* ordered GaP$_{0.5}$As$_{0.5}$ in P3m1, +3% [11$\bar{2}$0]/[1$\bar{1}$00] shear strain: GFN1-xTB (tight binding) lowest optical-branch frequency at the BZ center (negative for an imaginary mode) 58.66 cm-1
* WSSe, ultrathin sheet, -1.2% in-plane biaxial strain: GFN1-xTB (tight binding) lowest optical-branch frequency at the BZ center (negative for an imaginary mode) 214.9 cm-1
* Ga4P2AsSb in Pmm2: SevenNet-0+D3(BJ) (machine-learned potential) lowest optical-branch frequency at the BZ center (negative for an imaginary mode) 57.07 cm-1
* rutile TiO2 in P42/mnm, +1% biaxial strain in the (001) plane: DFT-LDA lowest optical-branch frequency at the BZ center (negative for an imaginary mode) 106.6 cm-1, ⟨ε$_∞$⟩ 7.979, orientationally averaged refractive index in the long-wavelength limit 2.825, n$_e$ − n$_o$ 0.273 [experimental value: unstrained TiO2 (P42/mnm): electronic permittivity = 6.34 (average over crystal directions); unstrained TiO2 (rutile, P42/mnm): refractive index = 2.903 (at 589 nm, higher of two principal indices), size of the birefringence = 0.287 (at 589 nm)]
* InCuSn$_2$ in P$\bar{6}$m2: DFT (PBE) lowest optical-branch frequency at the BZ center (negative for an imaginary mode) 42.40 cm-1
* KMgH$_3$ in Pm$\bar{3}$m, -0.75% equibiaxial strain in (001): DFT (PBE) lowest optical-branch frequency at the BZ center (negative for an imaginary mode) 184.3 cm-1
* Hf5CP4 in R-3m: MACE-MPA-0 (machine-learned potential) lowest optical-branch frequency at the BZ center (negative for an imaginary mode) 48.56 cm-1
* PbSiAs$_2$ in R3m: DFT-LDA lowest optical-branch frequency at the BZ center (negative for an imaginary mode) 45.14 cm-1
* Y3TlZnP4 in P-43m, +1.6% biaxial strain in the (001) plane, other dimensions held: DFT (PBE) lowest optical-branch frequency at the BZ center (negative for an imaginary mode) 47.08 cm-1, ⟨ε$_∞$⟩ 8.193
* WRe in Cmmm, +2% equibiaxial strain in (100): DFT (r2SCAN) (remark: doubtful: differences from other cells or methods may come from unequal k-meshes, smearings or other settings) lowest optical-branch frequency at the BZ center (negative for an imaginary mode) 93.97 cm-1
* TaSe$_2$, ultrathin sheet, uniaxial ΔL/L$_0$ = -1% along the in-plane direction orthogonal to a shortest lattice vector: DFT (PBEsol) lowest optical-branch frequency at the BZ center (negative for an imaginary mode) 135.0 cm-1
* YScAl$_2$N$_4$ in C2/m: PET-OMAD-S (machine-learned potential) lowest optical-branch frequency at the BZ center (negative for an imaginary mode) 180.2 cm-1
* ordered AuIn$_{0.5}$Ga$_{0.5}$O$_2$ in C2/m: MACE-MPA-0 (machine-learned potential) lowest optical-branch frequency at the BZ center (negative for an imaginary mode) 44.06 cm-1
* NaZn$_3$Al in P6/mmm: PET-MAD-S 1.6 (machine-learned potential) lowest optical-branch frequency at the BZ center (negative for an imaginary mode) 69.35 cm-1
* ordered Ge$_{0.5}$Si$_{0.5}$O$_2$ in F$\bar{4}$3m: DFT (PBE) lowest optical-branch frequency at the BZ center (negative for an imaginary mode) -129.8 cm-1, ⟨ε$_∞$⟩ 2.178, orientationally averaged refractive index in the long-wavelength limit 1.476, n$_e$ − n$_o$ 0.000
* In2Ga3AlN6 in Pm: GFN1-xTB (tight binding) lowest optical-branch frequency at the BZ center (negative for an imaginary mode) 65.89 cm-1